Computed values

compound, symmetry, case, theory, average volume per atom [Å³/atom], measured
K₂U₃O₉, P4mm, -, r2SCAN+U, 16.6, -
KAgHgS₂, I4̄m2, -, r2SCAN+rVV10, 23.6, -
Mg(ClO4)2, P-3, -, vdW-DF-cx, 13.8, "Mg(ClO4)2 (P21/c): volume 12.82 Å³/atom (296 K, diffraction)"
AlHSe, I2₁2₁2₁, -, r2SCAN+rVV10, 20.2, -
CsNiTaSe₃, Cmcm, nonmagnetic calculation, r2SCAN, 24.6, -
FrFeSe₂, C2/c, -, r2SCAN+rVV10, 33.1, -
Sm₂Ni₂Zn, Immm, -, PBE, 19.4, -
Si₂B₂O₇, C2, nonmagnetic calculation, r2SCAN, 15.5, -
TaVCN, R3m, -, r2SCAN, 10.0, -
Li4MnO3, Imm2, -, r2SCAN, 10.0, -
Gd2Ni2Ga, Immm, -, r2SCAN, 18.7, -
GdAgSb₂, P4/nmm, -, r2SCAN, 24.9, -
cobalt(II) orthoborate kotoite, -, -, r2SCAN+U+rVV10, 9.4, volume 9.49 Å³/atom (diffraction)
KFeTi₂O₆, Imm2, -, r2SCAN, 13.2, -
Hf₂SnS₆, P3̄1m, -, PBE, 27.3, -
OsIrB₂, P6̄m2, -, r2SCAN, 10.5, -
Ti₃Os, Pm3̄n, -, r2SCAN, 15.6, -
Rb₂AgBiBr₆, Fm3̄m, -, r2SCAN, 35.9, -
ordered MgTe₀.₂₅Se₀.₇₅, I4̄2m, -, r2SCAN+rVV10, 27.7, -
Ag₃TaTe₄, P4̄3m, -, r2SCAN+rVV10, 32.1, -
Ba2FeSbO6, Cmmm, -, PBE+U, 13.8, -
zirconium(III) iodide (ZrI₃), Pmmn, -, r2SCAN+D4, 39.8, ZrI3 (P63/mcm): volume 37.78 Å³/atom (diffraction)
Li₆Y₃Si₅, Immm, -, PBE, 17.5, -
YOsGa, Pnma, -, r2SCAN, 19.0, -
copper(I) ferrite (CuFeO₂), Pna2₁, -, r2SCAN, 11.6, CuFeO2 (R-3m): volume 11.41 Å³/atom (diffraction)
LuYTaVO8, C2, -, r2SCAN, 11.8, -
BaRhF7, P-1, -, r2SCAN, 16.5, -
Ba4CaTl2Sb, I4/mcm, -, r2SCAN+rVV10, 39.9, -
BaSc₂F₈, Cmmm, -, r2SCAN, 18.6, -
AgScSe2, R3m, -, r2SCAN+D4, 23.5, -
Rb₃La₂H₆, P3̄m1, -, PBE, 24.5, -
tetrapotassium diphosphate (K₄P₂O₇), Cm, -, r2SCAN, 17.0, -